Calculated properties

MgMnSeTe (No. 6), [001] axis strained uniaxially by -1% by PET-OMat-S (machine-learned potential) => atomic volume 23 Å³/atom
Ge3C2 (No. 8) by GFN1-xTB (tight binding) (remark: doubtful: it relaxed to a cell whose proportions differ from the given one's by over 8%) => atomic volume 15 Å³/atom
CO2 (No. 46) by PBEsol => atomic volume 9 Å³/atom; vs experiment: CO2 (Pa-3): volume = 14.82 Å³/atom (150 K, diffraction)
CoNiGe2Si2 (No. 166) by PBEsol => atomic volume 14 Å³/atom
Si3C (No. 156) by LDA => atomic volume 14 Å³/atom
BaCuO2 (Pmma) by r2SCAN => atomic volume 16 Å³/atom
tetragonal double perovskite Sr2CdWO6 by LDA => atomic volume 13 Å³/atom
CuAuSn8 intermetallic (No. 21) by PET-OMat-S (machine-learned potential) => atomic volume 26 Å³/atom